We ran PET-OMat-S (machine-learned potential) on In6AlP3Sb4 (space group R3m) (external pressure of 1 GPa) and found that its volume per atom is 31 Å³/atom.
When SrSnTi2O6 (space group Amm2) is calculated with MACE-MPA-0 (machine-learned potential), the volume per atom is 13 Å³/atom.
We ran PBE+D3(BJ) on ordered InSe0.75S0.25 (space group P3m1) (ordering with P3m1 symmetry, 17% of pairs unlike) and found that its volume per atom is 28 Å³/atom.
We ran MACE-MPA-0 (machine-learned potential) on Be2TaVP2 (space group P-6m2) (remark: doubtful: it relaxed to a cell whose proportions differ from the given one's by over 8%) and found that its volume per atom is 11 Å³/atom.
We ran EAM (force field) on CoPd3 (space group Pm-3m) and found that its volume per atom is 14 Å³/atom.
We ran GGA-PBEsol on BaPb2P2 (space group P-3m1) and found that its volume per atom is 30 Å³/atom.
We ran r2SCAN+rVV10 on B2 NiAl (space group Pm-3m) (external pressure of 1.5 GPa) and found that its volume per atom is 12 Å³/atom. When NiAl (Pm-3m) at ambient pressure is measured, the volume is 11.96 Å³/atom (diffraction).
When MnCoAl12 (space group Amm2) is calculated with GGA-PBE, the volume per atom is 15 Å³/atom.
We ran GGA-PBE on LiAlSn2As4 (space group I-4) (external pressure of 3 GPa) and found that its volume per atom is 25 Å³/atom.
We ran rigid-ion Morse (force field) on Zn2SnGeO6 (space group C2/m) (+2% strain applied along the [001] axis) and found that its volume per atom is 12 Å³/atom.
We ran GGA-PBE on Ag2In (space group P63/mmc) (at 10 GPa) and found that its volume per atom is 18 Å³/atom.
When CdHgZnTe3 (space group P3m1) is calculated with PBEsol+D3(BJ), the volume per atom is 31 Å³/atom.
We ran GGA-PBEsol on TaVS5 (space group Pm) and found that its volume per atom is 20 Å³/atom.
We ran MACE-MPA-0 (machine-learned potential) on orthorhombic tridymite (SiO2) (space group C2221) (-1.2% uniaxial strain along [100]) and found that its volume per atom is 16 Å³/atom. In the lab, unstrained SiO2 (C2221) shows a volume of 15.08 Å³/atom (diffraction).
We ran PET-OMat-S (machine-learned potential) on schreibersite (Fe3P) and found that its volume per atom is 11 Å³/atom.
When TiMoS3 (space group P21/m) is calculated with r²SCAN, the volume per atom is 17 Å³/atom.